DFT results

Q: What does DD-RSH-CAM give for NaAgIn2S4 (space group No. 82)?
A: The computed E_g is 2.88 eV.

Task: estimate the r²SCAN0 result for Pb3ZnSTe3 (space group No. 160).
Answer: computed E_g 2.19 eV

Q: What does M06-2X give for Cs2FCl (space group R-3m)?
A: The computed E_g is 8.06 eV.

Task: estimate the hybrid DFT (HSE06) result for barium thiosilicate (Ba2SiS4) (space group No. 40).
Answer: computed E_g 4.10 eV

Q: What does DFT (r2SCAN) give for LaYMn2Ru2P4 (space group No. 21)?
A: The computed E_g is 0.00 eV.

Q: What does SCAN give for cubic Laves phase NbCr2 (uniaxial strain ε = -1.2% along [110])?
A: The computed E_g is 0.00 eV.

Task: estimate the DD-r²SCANH result for MgCdZn2S4 (space group P-42m) (-1% biaxial strain in the (001) plane).
Answer: computed E_g 3.81 eV

Q: What does r²SCAN+D3(BJ) give for niobium oxide diiodide (NbOI2) (space group No. 12)?
A: The computed E_g is 0.93 eV.
In the lab, NbOI2 (C2) shows an optical gap of 1.74 eV (nanostructure, 100 nm, optical absorption).